Q: What does r2SCAN give for Cs2Mo2O7 [P-1, No. 2]?
A: The density is 3.91 g/cm3, the decomposition energy (negative if stable) is 17 meV/atom and the cohesive energy per atom is 5.17 eV per atom.

Q: What does r2SCAN give for MgTaN2 [P63/mmc, No. 194] (remark: the magnetic order is undecided)?
A: The magnetic moment is 0.18 Bohr magnetons per atom.

Q: What does r²SCAN+rVV10 give for Al4BiSb3 [I-42m, No. 121]?
A: The cell volume per atom is 29.8 A^3/atom.

Q: What does r²SCAN+rVV10 give for SnSbTeSeI(0001) [P321, No. 150]?
A: The ionization potential (IP) is 5.39 eV.

Task: estimate the HSEsol result for Mg5Cd24GeSe30 [C2, No. 5].
Answer: cell volume per atom 27.6 A^3/atom

Task: estimate the r2SCAN result for ScPd6Sn [P4/mmm].
Answer: computed bandgap 0.00 eV

Q: What does r2SCAN give for Mn3N(0 0 1) [P4/nmm, No. 129] (remark: on (001), next to Mn)?
A: The E_a(H2O(g) dissociative adsorption, r2SCAN) is 1.22 eV, the r2SCAN activation energy for dissociation of adsorbed H2O is 1.68 eV, the energy of the H2O dissociation transition state with the r2SCAN functional is 1.22 eV and the E_ads(dissociated H2O, adjacent fragments, r2SCAN) is 0.84 eV.

Q: What does r2SCAN give for ordered Mg0.5Cd0.5Te [I-42d, No. 122]?
A: The density is 4.72 g/cm3 and the cohesive energy per atom is 2.64 eV per atom.

Q: What does r2SCAN give for ordered LaY2Ni2CuSi5Se0.25S0.75 [Fmm2, No. 42]?
A: The Wulff-shape surface energy Σγ_hkl A_hkl/ΣA_hkl is 0.61 J/m², the percentage of total facet area from the dominant form in the equilibrium morphology is 68 %, the flatness of the equilibrium crystal habit is 4.14, the elongation of the crystal's equilibrium form is 1.04, the Wulff crystal sphericity is 0.66 and the ΔE_f (5 nm particle) is -0.868 eV per atom.

Task: estimate the r²SCAN+rVV10 result for Mg2GeSiP4 [I-4].
Answer: bulk modulus 76 GPa

Q: What does r2SCAN give for NaGeNbO5 [P21/c, No. 14]?
A: The heat of formation is -2.40 eV per atom.

Q: What does r2SCAN give for PtSbAs [Pnma, No. 62]?
A: The heat of formation is -0.42 eV per atom.

Q: What does r2SCAN give for double perovskite Ba2InNbO6?
A: The bulk modulus is 157 GPa.

Task: estimate the r2SCAN result for Mg3Ag5 [Cmmm, No. 65].
Answer: heat of formation -0.15 eV per atom

Q: What does r2SCAN give for YTaN2(1 1 0) [Pnma, No. 62]?
A: The E_vac − E_F is 3.13 eV.

Q: What does r2SCAN give for fluorite-type CoSi2 [Fm-3m, No. 225]?
A: The cell volume per atom is 12.5 A^3/atom.
When it is measured, the volume is 12.87 Å³/atom (diffraction).